Calculated properties

r2SCAN predicts that SrCo2Ge2 [I4/mmm] has a fractional change in magnetic moment per fractional change in volume of 1.12 and a bulk modulus of elasticity of 69.0 GPa.

r2SCAN+U gives Mn3O10Se3 [No. 12] a fractional change in magnetic moment per fractional change in volume of 0.11 and a bulk modulus of elasticity of 40.1 GPa.

r2SCAN predicts that ordered Ba0.1Sr0.4Ca0.5 [No. 123] has a fractional change in magnetic moment per fractional change in volume of 1.26 and a bulk modulus of elasticity of 13.9 GPa.

r2SCAN+rVV10 predicts that Ba6AuAs2 [C2/m] has a fractional change in magnetic moment per fractional change in volume of -0.85 and a bulk modulus of elasticity of 12.6 GPa.

r2SCAN gives Ca5GaGe2 [No. 140] a fractional change in magnetic moment per fractional change in volume of 0.44 and a bulk modulus of elasticity of 37.1 GPa.

r2SCAN predicts that CrFe3Ta4 [No. 123] has a fractional change in magnetic moment per fractional change in volume of 2.86 and a bulk modulus of elasticity of 212 GPa.

r2SCAN+rVV10 gives CaSbSc [No. 139] a fractional change in magnetic moment per fractional change in volume of 0.21 and a bulk modulus of elasticity of 53.7 GPa.

r2SCAN predicts that Cr3Cu2GeS8 [No. 166] has a fractional change in magnetic moment per fractional change in volume of 0.58 and a bulk modulus of elasticity of 95.9 GPa.

r2SCAN predicts that CoGa3Ti4 [No. 123] has a fractional change in magnetic moment per fractional change in volume of 3.63 and a bulk modulus of elasticity of 129 GPa.

r2SCAN gives Co4Ti3Zn [No. 166] a fractional change in magnetic moment per fractional change in volume of 2.49 and a bulk modulus of elasticity of 167 GPa.

r2SCAN gives Mn3InSb5 [P6/mmm] a fractional change in magnetic moment per fractional change in volume of 0.58.

r2SCAN+rVV10 predicts that La3NP [No. 11] has a fractional change in magnetic moment per fractional change in volume of 1.83 and a bulk modulus of elasticity of 39.0 GPa.

r2SCAN gives HfSnTi4 [No. 191] a fractional change in magnetic moment per fractional change in volume of 1.82 and a bulk modulus of elasticity of 108 GPa.

r2SCAN predicts that Rh8Zn [No. 139] has a fractional change in magnetic moment per fractional change in volume of 4.16 and a bulk modulus of elasticity of 245 GPa.

r2SCAN predicts that BCo [No. 141] has a fractional change in magnetic moment per fractional change in volume of 2.56 and a bulk modulus of elasticity of 307 GPa.

r2SCAN predicts that LaMn3Ge2 [P63/mmc] has a fractional change in magnetic moment per fractional change in volume of 0.64 and a bulk modulus of elasticity of 73.9 GPa.

r2SCAN gives Au5V [No. 65] a fractional change in magnetic moment per fractional change in volume of 0.49 and a bulk modulus of elasticity of 146 GPa.

r2SCAN predicts that FeMo8 [No. 139] has a fractional change in magnetic moment per fractional change in volume of 1.95 and a bulk modulus of elasticity of 253 GPa.

r2SCAN gives Mg2ScZr4 [No. 65] a fractional change in magnetic moment per fractional change in volume of 4.07 and a bulk modulus of elasticity of 58.3 GPa.

r2SCAN predicts that AlGe2La2 [No. 15] has a fractional change in magnetic moment per fractional change in volume of 1.01 and a bulk modulus of elasticity of 69.7 GPa.

r2SCAN predicts that O16Rh3Sr8Ta [No. 82] has a fractional change in magnetic moment per fractional change in volume of 0.26 and a bulk modulus of elasticity of 138 GPa.

r2SCAN predicts that GeMn2Ni3 [No. 166] has a fractional change in magnetic moment per fractional change in volume of 0.46 and a bulk modulus of elasticity of 153 GPa.

r2SCAN predicts that In6Sc5Y [No. 71] has a fractional change in magnetic moment per fractional change in volume of 0.52 and a bulk modulus of elasticity of 69.5 GPa.

r2SCAN predicts that Sc6NiTe2 [P-62m] has a fractional change in magnetic moment per fractional change in volume of 0.38 and a bulk modulus of elasticity of 77.2 GPa.

r2SCAN predicts that CrSe3Zr [No. 148] has a fractional change in magnetic moment per fractional change in volume of 0.25 and a bulk modulus of elasticity of 71.6 GPa.

r2SCAN predicts that Fe4AgAl5 [P4/mmm] has a fractional change in magnetic moment per fractional change in volume of 2.04 and a bulk modulus of elasticity of 116 GPa.

r2SCAN predicts that Zr6FeZn [I4/mmm] has a fractional change in magnetic moment per fractional change in volume of 2.03 and a bulk modulus of elasticity of 101 GPa.

r2SCAN predicts that Ir3Mn [No. 194] has a fractional change in magnetic moment per fractional change in volume of 1.44 and a bulk modulus of elasticity of 280 GPa.

r2SCAN predicts that Co7Pt6 [No. 166] has a fractional change in magnetic moment per fractional change in volume of 0.32 and a bulk modulus of elasticity of 228 GPa.

r2SCAN gives Co3La2NiSi4 [No. 115] a fractional change in magnetic moment per fractional change in volume of 1.96 and a bulk modulus of elasticity of 113 GPa.

r2SCAN gives EuPtSi [No. 198] a fractional change in magnetic moment per fractional change in volume of 0.06 and a bulk modulus of elasticity of 92.8 GPa.

r2SCAN predicts that FeN2 [Pnnm] has a fractional change in magnetic moment per fractional change in volume of 2.27 and a bulk modulus of elasticity of 212 GPa. In experiments on it, the bulk modulus is 344 GPa (powder X-ray diffraction in a diamond anvil cell).